Re3Se4Br (P21/c): theory against experiment

### Volume
| source | value | notes |
|---|---|---|
| lab | 24.55 Å³/atom | diffraction |
| r²SCAN | 26.32 Å³/atom | calculated |
| r²SCAN+rVV10 | 24.85 Å³/atom | calculated |